{"compound": "Ba2SnTiO6", "space_group": "P4/mmm, no. 123", "system": "+1% axial strain in the [100] direction", "method": "PBE", "volume [Å³ per atom]": 14.0}
{"compound": "SnGeTe2", "space_group": "R-3m, no. 166", "method": "PBE", "volume [Å³ per atom]": 29.8}
{"compound": "cubic Laves phase lanthanum dialuminide", "method": "vdW-DF-cx", "volume [Å³ per atom]": 22.0}
{"compound": "Ni4Al3Pt", "space_group": "Im-3m, no. 229", "method": "PBEsol", "volume [Å³ per atom]": 12.1}
{"compound": "Cs2NaFeF6", "space_group": "Fm-3m", "method": "PBEsol", "volume [Å³ per atom]": 16.4, "experiment": "volume 16.68 Å³/atom (diffraction)"}
{"compound": "Ag5In4Sn", "space_group": "Cm", "system": "+1% biaxial strain in the (010) plane", "method": "r2SCAN", "volume [Å³ per atom]": 21.8}
{"compound": "CdZnSe2", "space_group": "P63mc, no. 186", "method": "Stillinger-Weber (force field)", "volume [Å³ per atom]": 25.1}
{"compound": "VBC", "space_group": "P-6m2, no. 187", "method": "PET-OMat-S (machine-learned potential)", "volume [Å³ per atom]": 7.7}
{"compound": "B2NP", "space_group": "Cm, no. 8", "system": "(001) in-plane biaxial strain of +0.75%", "method": "MACE-MPA-0 (machine-learned potential)", "volume [Å³ per atom]": 9.0}
{"compound": "ScInAlN3", "space_group": "Imm2, no. 44", "system": "-0.5% axial strain in the [001] direction", "method": "PBE", "volume [Å³ per atom]": 11.1}
{"compound": "W5Mo2", "space_group": "Fmmm, no. 69", "system": "(100) in-plane biaxial strain of +2.25%", "method": "SevenNet-0 (machine-learned potential)", "volume [Å³ per atom]": 16.4}
{"compound": "Mn2FeNi", "space_group": "P4mm, no. 99", "system": "+1.5% axial strain in the [100] direction", "method": "MEAM (force field)", "volume [Å³ per atom]": 12.0}
{"compound": "Ca2NF (calcium nitride fluoride)", "space_group": "P-3m1, no. 164", "method": "PBE+D3", "volume [Å³ per atom]": 15.9}
{"compound": "HfZrTa2O8", "space_group": "Pm, no. 6", "system": "-3% axial strain in the [100] direction", "method": "PET-MAD-S 1.6 (machine-learned potential)", "volume [Å³ per atom]": 11.1}
{"compound": "C15 CaPd2", "space_group": "Fd-3m, no. 227", "method": "r2SCAN", "volume [Å³ per atom]": 18.9}
{"compound": "SnSi6Ge7", "space_group": "C2, no. 5", "system": "(100) in-plane biaxial strain of -0.5%", "method": "GFN1-xTB (tight binding)", "volume [Å³ per atom]": 23.5}
{"compound": "CaMnPb", "space_group": "P4/nmm", "method": "PET-OMat-S (machine-learned potential)", "remark": "not the ground state", "volume [Å³ per atom]": 26.2}
{"compound": "Y2Sc2InN5", "space_group": "R3m, no. 160", "system": "(0001) in-plane biaxial strain of +1%", "method": "PET-OMat-S+D3(BJ) (machine-learned potential)", "volume [Å³ per atom]": 12.9}
{"compound": "TiSn3S7Te", "space_group": "R3m, no. 160", "system": "(0001) in-plane biaxial strain of -0.75%", "method": "PBE", "volume [Å³ per atom]": 24.6}
{"compound": "SrGaGeH", "space_group": "P3m1", "system": "-2% biaxial strain in the (10-10) plane", "method": "PBEsol", "volume [Å³ per atom]": 18.6}
{"compound": "AlN (aluminum nitride)", "space_group": "Fm-3m, no. 225", "system": "(111) in-plane biaxial strain of +1%", "method": "MACE-MPA-0 (machine-learned potential)", "volume [Å³ per atom]": 8.4, "experiment": "unstrained AlN (P63mc): volume 10.43 Å³/atom (diffraction)"}
{"compound": "MoSTe", "space_group": "R3m", "system": "+2.4% biaxial strain in the (0001) plane", "method": "PBE+D3(BJ)", "volume [Å³ per atom]": 20.8}
{"compound": "HfW4NbC6", "space_group": "P3m1, no. 156", "method": "PET-MAD-S 1.6 (machine-learned potential)", "volume [Å³ per atom]": 10.8}
{"compound": "NiSi2", "space_group": "Fm-3m", "system": "-1% biaxial strain in the (001) plane", "method": "PET-MAD-S 1.6 (machine-learned potential)", "volume [Å³ per atom]": 12.8, "experiment": "unstrained NiSi2 (Fm-3m): volume 13.17 Å³/atom (diffraction)"}